Calculated properties

LiCuBr2 (P-4m2) by HSE03 -> calculated lowest direct bandgap 3.266 eV
fcc Au by DFT (LDA) -> theoretical density 19.72 g cm⁻³, average distance from each atom to its closest neighbor 2.863 angstrom, a 4.048 angstrom, average of the 12 shortest interatomic distances from the Au site 2.863 angstrom [expt.: density 19.32 g/cm³ (ccp, 293 K), a = 4.078 Å (fcc, 298 K)]
ordered Al0.5Ga0.5N (P3m1, No. 156), ε_[1-100] = -0.5%, uniaxial by DFT-PBE -> ⟨ε⊥⟩ 0.118 %
Sn6Ge3Si (R3m), +1.6% biaxial strain in the (0001) plane by DFT-PBEsol -> density of states within about 0.2 eV of the Fermi energy 0.156 states/eV per atom
rutile TiO2 (P42/mnm), +1.5% biaxial strain in the (001) plane by GW (G0W0 from PBE) -> calculated band gap 3.02 eV [expt.: unstrained TiO2 (rutile, P42/mnm): band gap 3.0 eV]
Ga4P2AsSb (R3m, No. 160), lattice parameters set to In4P2AsSb values by DFT-r2SCAN (remark: without LO-TO splitting) -> highest Γ-point phonon frequency 280 cm^-1
NbLaO4 (P-4m2, No. 115) by DFT-PBEsol -> orientationally averaged effective hole mass (harmonic average) 7.150 m_0
Hg3CdMgS5 (Imm2, No. 44) by PET-OMat-S (machine-learned potential) -> bulk modulus 51 GPa
AlB5N3P3 (Cm, No. 8), -0.8% (001) biaxial strain by PBE+D3(BJ) -> effective mass of electrons 0.50 m_0
HgTe (P3221) by PET-OMat-S+D3(BJ) (machine-learned potential) -> average volume per atom 30.4 A^3/atom [expt.: HgTe (F-43m): volume 34.01 Å³/atom (diffraction)]
Pt2VS6 (C2/m, No. 12) by PBE+D3(BJ) -> density of states within about 0.2 eV of the Fermi energy 0.436 states/eV per atom, spin polarisation of the electronic states near the Fermi level 74.93 %, largest atomic spin magnetic moment 1.213 Bohr magnetons
SnCoMn (P6_3/mmc, No. 194) by PET-OMat-S (machine-learned potential) -> average volume per atom 14.8 A^3/atom
GeSi5 (P3m1, No. 156) by GW (G0W0 from PBE) -> calculated band gap 1.03 eV
As4P3I3, sheet, +2% biaxial strain in its plane by PET-OMAD-S+D3(BJ) (machine-learned potential) -> strain energy 2.539 meV/atom, mean in-plane 2D stress (positive = tensile) 0.515 N/m
Bi3SbSe3Te3 (R3m, No. 160), +4.5% shear, axes [11-20] and [1-100] by GFN1-xTB (tight binding) -> strain energy 3.873 meV/atom, σ_shear 0.985 GPa
Al4NiCo (P4/nmm, No. 129) by DFT-PBE -> ΔEf -0.37 eV/atom